Computed values

At the DFT-PBEsol level, LaYTa2O8 (P2) shows a computed VBM–CBM gap of 3.95 eV.

According to DFT-HSE06, Al3ZrHf2 (Cmmm, #65) (on the lattice of Hf2ZrIn3) has a computed VBM–CBM gap of 0.00 eV.

At the r²SCAN+rVV10 level, CrV3Se8 (P-3m1, #164) shows an E_form of -0.79 eV atom⁻¹.

According to r²SCAN+rVV10, 2H-WSe2 (P63/mmc) (-1% uniaxial strain along [11-20]) has a computed min. direct gap of 1.661 eV. Experimentally, unstrained WSe2 (P63/mmc) has a smallest direct gap of 1.62 eV (spectroscopic ellipsometry).

At the PBEsol on HSE06 bands+SOC level, zinc-blende GaSb (F-43m) shows a direction-averaged μ_e at 300 K of 48770 cm2/V·s and a hole mobility μ_h at 300 K (averaged over directions) of 954.4 cm2/V·s. In the lab, it shows an electron mobility of 0.5 m²/(V s) (300 K, pure) and a hole mobility of 1400 cm²/(V s) (sphalerite, 298 K).

According to EAM (force field), 4H-Ag (P63/mmc) (-1% biaxial strain in the (0001) plane) has a wavenumber of the lowest-lying optical phonon at the Brillouin zone centre (negative if imaginary) of 53.61 cm-1.

At the DFT-PBEsol level, ZnZrY2 (P4mm, #99) (remark: doubtful) shows a bulk resistivity at room temperature of 114.5 μΩ cm.

At the DFT-PBEsol level, wurtzite CdTe (P63mc, #186) (+0.5% uniaxial strain along [0001]) shows a computed min. direct gap of 0.663 eV. Experiment gives CdTe (P63mc) a band gap of 1.47 eV (film, UV-Vis absorption).

At the DFT-r2SCAN level, CuLaAs (P63/mmc, #194) shows an E_form of -1.07 eV atom⁻¹.

According to PBEsol on HSE06 bands+SOC, AlB2N3 (I-4m2, #119) (at 4.5 GPa) has a direction-averaged μ_e at 300 K of 570.7 cm2/V·s, an in-plane (basal) electron mobility at 300 K of 519.8 cm2/V·s, a μ_n (∥ c, T = 300 K) of 672.5 cm2/V·s, a hole mobility μ_h at 300 K (averaged over directions) of 85.68 cm2/V·s, a μ_h,ab (300 K) of 91.37 cm2/V·s and a c-axis hole mobility at 300 K of 74.31 cm2/V·s.

According to DFT (LDA), CaRbCsCl4 (I4mm, #107) (+2.4% biaxial strain in the (001) plane, other dimensions held) has an energy difference ΔE with respect to the unstrained lattice of 7.081 meV/atom and a mean in-plane stress (negative in compression) of 1.404 GPa.

According to HISS, ordered CdS0.2Se0.8 (I-4, #82) has a computed min. direct gap of 1.983 eV.